First-principles data

r²SCAN gives LiAlSiS4 (I-4) a formation energy of -1.16 eV atom⁻¹.
r2SCAN+rVV10 predicts that NaSb (P4/mmm) has a formation energy of -0.41 eV atom⁻¹. Experiment gives NaSb (P21/c) a formation enthalpy of -64 kJ/mol, or -0.33 eV/atom (298 K, thermochemical tables).
HSE gives RbSb$_{2}$(PO$_{4}$)(SO$_{4}$)$_{2}$ (P$\bar{1}$, No. 2) a theoretical direct band gap of 5.65 eV.
r2SCAN+rVV10 gives lucabindiite (KAs$_{4}$O$_{6}$Cl) a frequency of the softest optical mode at the Brillouin-zone center of 24 cm^-1, a highest zone-centre vibrational frequency including the LO shift of 820 cm^-1 and a smallest eigenvalue of the total (electronic + ionic) static dielectric tensor of 9.99.
r²SCAN predicts that TiBeSi (P4/nmm, No. 129) has a formation energy of -0.51 eV atom⁻¹.
r²SCAN predicts that CaPdSb (Pnma, No. 62) has a volume per atom of 22.6 A^3/atom.
r2SCAN+rVV10 gives CaMgN (R$\bar{3}$m, No. 166) a theoretical energy gap of 0.00 eV.
r²SCAN predicts that LiAu$_{2}$PS$_{4}$ (I222, No. 23) has a high-frequency dielectric constant of 6.69.
r2SCAN+rVV10 with independent particles and HSE06's gap, at 589 nm gives Ag$_{4}$I$_{3}$Br (Pm$\bar{3}$m, No. 221) (gap: HSE06, wavelength: 589, thickness: 500) a refractive index n at 589 nm (below the direct band gap) of 2.60 and a refractive-index anisotropy Δn at 589 nm (when below the direct energy gap) of 0.000.
GGA-PBEsol predicts that InSnTe (P3m1, No. 156) (wavelength: 300, thickness: 10) has a minimum plasma energy over polarizations of 6.66 eV, a power reflection coefficient at 300 nm of 65 %, a localized surface plasmon resonance quality factor −ε$_{1}$/ε$_{2}$ at 300 nm of 1.43, a L* of 90, a CIELAB a* of 3 and a CIELAB b* of 2.
r²SCAN gives LiMgPtGe (F-43m) a density ρ of 8.35 g/cm³, an energy above the lowest-energy combination of other phases of -9 meV/atom, a cohesive energy (E$_{coh}$) of 3.86 eV atom⁻¹ and a density of states at the Fermi level of 0.28 per eV per atom.
r2SCAN+rVV10 gives Ba$_{2}$MnCd$_{3}$As$_{4}$ (P2$_{1}$/m, No. 11) a volume per atom of 26.6 A^3/atom.
HSE predicts that 2H-WS2 (P63/mmc) has a theoretical direct band gap of 2.24 eV. Experiment gives it a smallest direct gap of 1.97 eV (spectroscopic ellipsometry).
phonons alone in r2SCAN, at 300 K gives LuGaAl$_{2}$ (P4/mmm, No. 123) a mean free path of conduction electrons at room temperature with the r2SCAN meta-GGA of 14.0 nm.
r2SCAN+rVV10 predicts that SnMoO$_{4}$ (I4$_{1}$/a, No. 88) has a volume per atom of 13.9 A^3/atom.
r²SCAN gives Li2Ge2Br3Cl3 (R3) a net magnetization of 0.00 Bohr magnetons per atom.